[rVV10] C5H8O3S2 in P21/c, under 2 GPa pressure: electron band mass = 1.94 m_0
[EAM (force field)] Ta3W3Mo2 in Immm: bulk modulus B0 = 251 GPa
[HSE06] MgCdZn4O6 in P3, -3% biaxial strain parallel to (0001): theoretical direct gap Eg,dir = 2.523 eV, elastic strain energy = 15.54 meV/atom, mean in-plane stress σ∥ (positive = tensile) = -6.592 GPa
[r2SCAN] ZrTi2V6 in C2/m (remark: doubtful: the cell may not be fully relaxed): cell volume per atom = 15.1 Å^3/atom
[PET-OMat-S (machine-learned potential)] La3ScSb5 in P63/mcm (remark: without LO-TO splitting): top zone-centre optical mode = 253 cm-1
[r2SCAN] CoPd2Zn in P4mm, +0.75% biaxial strain in the (001) plane: net magnetic moment μ = 0.48 μB/atom
[HSE06] Cs2PdS2 in Cmc21, -3.6% biaxial strain parallel to (100) (remark: doubtful: two programs disagree under PBEsol): elastic strain energy = 17.95 meV/atom
[DSH] InGaZnO4 (IGZO) in R3m, +1.5% biaxial strain parallel to (11-20): theoretical direct gap Eg,dir = 3.919 eV; vs measured: unstrained InGaZnO4 (R-3m): band gap = 3.27 eV (powder, optical gap)
[r2SCAN] Nb7Co6 in R-3m, +1% uniaxial strain along [11-20]: average transverse strain = -0.258 %
[MACE-MPA-0 (machine-learned potential)] TiV2Mn in Fm-3m: ΔEf = -0.08 eV/atom
[Stillinger-Weber (force field)] HgZn3Se2Te2 in R3m: cell volume per atom = 26.6 Å^3/atom
[LDA] KNbN2 in Fd-3m (remark: doubtful): harmonic mean of the directional hole effective masses = 0.463 m_0
[WC] Pb2AlBiO6 in I4/m: harmonic mean of the directional hole effective masses = 0.793 m_0
[GFN1-xTB (tight binding)] Nb2SeS in Cm (remark: doubtful: it includes the strain energy of another functional's geometry): total energy with respect to the Pmm2 configuration with 25% unlike-atom pairs = 0.064 meV/atom
[TM] YZnPb in P63/mmc: DOS near EF (about ±0.4 eV) = 0.206 states/eV per atom
[HSE06] CuPt in Pmma: bulk modulus B0 = 192 GPa
[SOGGA] LaScPtNiZn4 in Amm2: DOS near EF (about ±0.2 eV) = 0.486 states/eV per atom
[PBEsol] CsBaBi in P4/nmm, under 3 GPa pressure: harmonic mean of the directional hole effective masses = 0.533 m_0, Voigt–Reuss–Hill shear modulus = 3.46 GPa, VRH-averaged elastic modulus E = 9.89 GPa, c11 = 29.54 GPa, c12 = 17.12 GPa
[PBEsol] Ga2Al2B3N7 in Imm2: bulk modulus B0 = 255 GPa
[HSE06] V3Cr3Sb2 in R32, at 10 GPa (remark: doubtful: the average over energy may be far from the value at the Fermi level itself, and can even change the other way): DOS near EF (about ±0.2 eV) = 0.466 states/eV per atom
[HSE06] Y2Al3Si2 in C2/m: cell volume per atom = 19.0 Å^3/atom; vs measured: volume = 19.11 Å³/atom (293 K, diffraction)
[r2SCAN] Na2Hg2CaBi2 in R-3m, +1% biaxial strain parallel to (0001): unit cell dimension a = 5.278 Å, c-axis lattice parameter = 26.47 Å, calculated density = 7.062 g/cm^3, mean nearest-neighbour distance = 3.208 Å, d_min(Bi–first shell) = 3.125 Å, distance from bismuth to the furthest atom in its first coordination sphere = 3.659 Å
[SevenNet-l3i5 (machine-learned potential)] YSi2 (yttrium disilicide) in P6/mmm, uniaxial strain ε = -1% along [0001]: cell volume per atom = 19.2 Å^3/atom; vs measured: unstrained YSi2 (P6/mmm): volume = 17.71 Å³/atom (diffraction)
[DSH] tetragonal bismuth ferrite, uniaxial strain ε = +3% along [100]: max. atomic spin moment ms = 4.303 μ_B; vs measured: unstrained BiFeO3 (rhombohedrally distorted perovskite, R3c): ordered moment = 4.11 μB (single crystal, for Fe)
[DD-r2SCANH] C2H6Hg in P21/c: theoretical electronic band gap = 6.91 eV
[PBEsol] Ga2Te3 in I41md: ΔEf = -0.24 eV/atom; vs measured: Ga2Te3 (F-43m): formation enthalpy = -193 kJ/mol, or -0.40006 eV/atom (298 K, calorimetry)
[HSEsol] TiCoNiZn in F-43m: theoretical electronic band gap = 0.00 eV
[OFR2] Ti4FeRh in P4/mmm: DOS near EF (about ±0.2 eV) = 0.803 states/eV per atom
[HSE06] Sc2PdSb3 in P-4m2, under biaxial strain of +1.5% in the (001) plane, other dimensions fixed: theoretical electronic band gap = 0.00 eV
[M06-SX] Rb2CuBr7 in I4/mmm (remark: doubtful): harmonic mean of the directional hole effective masses = 0.675 m_0
[r2SCAN] PtCo3Ga4 in R3, ferromagnetic configuration: cell volume per atom = 13.0 Å^3/atom
[optB88-vdW] Ti3Ni2Ga3 in P-62m: DOS near EF (about ±0.2 eV) = 0.787 states/eV per atom